Pb3Zn2Te5 in I-4m2 was studied in r2SCAN, where its calculated density equals 5.947 g cm⁻³, its average nearest-neighbor distance equals 2.866 Å, its length of lattice vector a equals 4.583 Å, its unit cell dimension c equals 36.96 Å and its mean bond length between the Pb site and its 4 nearest neighbours equals 3.132 Å.

Cu$_4$RhTi in F$\bar{4}$3m was studied in r2SCAN, where its average volume per atom equals 12.5 Å^3/atom.

ZnAgLaAs$_2$ in P3m1 (cell parameters taken from LaAgZnP$_2$) was studied in LDA (remark: doubtful: the gap is so narrow that the bands may be crossed or inverted), where its theoretical bandgap equals 0.08 eV.

ZnAu$_3$ in P4/mmm was studied in PBEsol, where its ΔH$_f$ equals -0.13 eV per atom.

Within PET-OMAD-S+D3(BJ) (machine-learned potential), Bi$_2$Na$_2$O$_2$SSe in P4mm (+1.5% [001] uniaxial strain, lateral dimensions fixed) is found to have a total energy per atom referenced to zero strain of 1.175 meV/atom and a σ$_{uniaxial}$ (tensile > 0) of 1.380 GPa.

YB$_2$C$_2$ in P4/mbm was studied in PBEsol, where its DOS within ~0.2 eV of E$_F$ equals 0.176 states/eV per atom.

ordered AlP$_{0.8}$Sb$_{0.2}$ in Imm2 was studied in PET-OMAD-S (machine-learned potential), where its incompressibility equals 74 GPa.

Pb$_3$GaHf$_2$ in P$\bar{4}$m2 (external pressure of 3 GPa) was studied in r2SCAN, where its wavenumber of the lowest-lying optical phonon at the Brillouin zone centre (negative if imaginary) equals 29.37 cm-1.

Within r2SCAN, AuCoFe$_3$Ti in R3m (remark: doubtful) is found to have a calculated density of 9.851 g cm⁻³, an average nearest-neighbor distance of 2.530 Å, a length of lattice vector a of 4.832 Å, a unit cell dimension c of 11.79 Å, a mean interatomic distance between cobalt and its 6 nearest neighbouring atoms of 2.409 Å and a mean interatomic distance between iron and its 6 nearest neighbouring atoms of 2.414 Å.

Within PET-MAD-S 1.6 (machine-learned potential), InSc$_2$N$_3$ in P$\bar{3}$m1 (ε$_{biax}$ = -2.4% in the (0001) plane) is found to have an average volume per atom of 11.3 Å^3/atom.

Sn$_2$HfSc$_3$N$_2$ in P3m1 was studied in MS2, where its DOS within ~0.2 eV of E$_F$ equals 0.372 states/eV per atom.

Ga$_4$ScLuS$_8$ in C2/m was studied in PET-MAD-S 1.6 (machine-learned potential), where its ΔH$_f$ equals -1.18 eV per atom.

CuPdEu$_2$P$_2$ in P$\bar{6}$m2 (cell parameters taken from Ca$_2$PdCuP$_2$) was studied in MACE-MPA-0 (machine-learned potential), where its wavenumber of the lowest-lying optical phonon at the Brillouin zone centre (negative if imaginary) equals 80.00 cm-1.

Within PBEsol, SiC in P6$_3$/mmc is found to have an average volume per atom of 8.3 Å^3/atom. As measured, SiC (R3m) has a volume of 10.35 Å³/atom (diffraction).

Within PBEsol, Mg3ZnS3Te in R3m (remark: without LO-TO splitting) is found to have a highest-frequency Γ mode without LO–TO splitting of 329 cm-1.

Within HSE06, Mo$_2$TaN$_3$ in Amm2 (cell parameters taken from TaNb$_2$N$_3$) is found to have a DOS within ~0.2 eV of E$_F$ of 0.456 states/eV per atom.

Within MACE-MPA-0 (machine-learned potential), Au2Al2SeS3 in C2 (on the lattice of Ag2Al2SeS3) (remark: without LO-TO splitting) is found to have a highest-frequency Γ mode without LO–TO splitting of 381 cm-1.

Al$_6$IrNiRh$_4$ in I4/mmm was studied in TPSS (remark: doubtful: it includes the strain energy of another functional's geometry), where its ΔH$_f$ equals -0.98 eV per atom.

Within MACE-MPA-0 (machine-learned potential), MgRh2NiC in P4/mmm (-1.6% biaxial strain in the (110) plane) is found to have an average volume per atom of 12.2 Å^3/atom.

Within TPSSh, PbCs$_2$O$_3$ in Cmc2$_1$ is found to have a theoretical minimum direct energy gap of 2.627 eV.

CdPd$_2$V in Cmmm was studied in HSEsol, where its average volume per atom equals 14.8 Å^3/atom.

Within optB86b-vdW, Hf$_3$SSe$_2$Te$_3$ in P3m1 (ε$_{biax}$ = -4.5% in the (0001) plane) is found to have a theoretical bandgap of 0.00 eV.

Ni2 P2 Sm1 in Fmmm (+2% equibiaxial strain in (001)) was studied in PBEsol, where its DOS within ~0.4 eV of E$_F$ equals 1.758 states/eV per atom, its maximum spin magnetic moment on a single atom equals 5.442 Bohr magnetons, its total energy per atom referenced to zero strain equals 8.220 meV/atom and its mean in-plane stress (negative in compression) equals 4.489 GPa.

Ti$_2$CSi in P6$_3$/mmc was studied in PBEsol (remark: doubtful), where its DOS within ~0.2 eV of E$_F$ equals 0.370 states/eV per atom.